DFT results

At the HSE06 hybrid DFT level, Mo<sub>3</sub>ZnS<sub>4</sub> (space group P1, no. 1) shows a calculated bandgap of 1.60 eV.

According to HSE06 hybrid DFT, BiBO<sub>3</sub> (space group P2<sub>1</sub>/c, no. 14) has a calculated bandgap of 4.18 eV.

When BiSI (Pnma) is measured, the band gap is 1.63 eV (band-edge photoluminescence peak at room temperature). At the HSE06 hybrid DFT level, BiSI (space group P3m1, no. 156) shows a calculated bandgap of 2.08 eV.

Experiment gives Cd2GeO4 (amorphous) an optical gap of 3.4 eV. At the HSE06 hybrid DFT level, Cd2GeO4 (space group Pna21) shows a calculated bandgap of 2.54 eV.

Measurements on Ni3Si (Pm-3m) find a band gap of 0 eV (metallic, no gap). According to r2SCAN meta-GGA, Ni<sub>3</sub>Si (space group I4/mmm, no. 139) has a calculated bandgap of 0.00 eV.

According to HSE06 hybrid DFT, Ca<sub>3</sub>O<sub>5</sub>H<sub>4</sub> (space group R-3m, no. 166) has a calculated bandgap of 5.67 eV.

According to DD-r2SCANH with spin-orbit coupling, PbFCl-type CaBrF has a calculated bandgap of 8.02 eV.

At the HSE06 hybrid DFT level, ScInO3 (space group Ibca) shows a calculated bandgap of 4.01 eV.

Experimentally, Nb2CS2 (MXene) has a band gap of 0 eV (a metal, no gap). At the r2SCAN+rVV10 level, 1T-Nb<sub>2</sub>CS<sub>2</sub> (space group P-3m1, no. 164) shows a calculated bandgap of 0.00 eV.

According to r2SCAN meta-GGA, ThLaN<sub>2</sub> (space group R-3m, no. 166) has a calculated bandgap of 0.00 eV.

In experiments on PbCl2 (Pnma), the band gap is 4.86 eV (probably a direct gap, at an unstated temperature, from optical spectra, on microcrystals embedded in NaCl). At the HSE06 hybrid DFT level, orthorhombic PbCl<sub>2</sub> shows a calculated bandgap of 4.81 eV.

At the an optimally tuned hybrid with spin-orbit coupling level, LiCsBr<sub>2</sub> (space group P4/nmm, no. 129) shows a calculated bandgap of 7.51 eV.

At the r2SCAN meta-GGA level, AgCa<sub>2</sub>Si (space group C2/m, no. 12) shows a calculated bandgap of 0.00 eV.

According to DFT-LDA, Pd<sub>4</sub>SrRb (space group F-43m, no. 216) has a calculated bandgap of 0.00 eV.

According to r2SCAN+rVV10, TiRb<sub>2</sub>Cl<sub>4</sub>F<sub>2</sub> (space group C2/m, no. 12) has a calculated bandgap of 2.44 eV.

As measured, Ag2S (α) has a band gap of 1.0 eV (approximate). At the an optimally tuned hybrid with spin-orbit coupling level, Ag<sub>2</sub>S (space group Cmcm, no. 63) shows a calculated bandgap of 2.15 eV.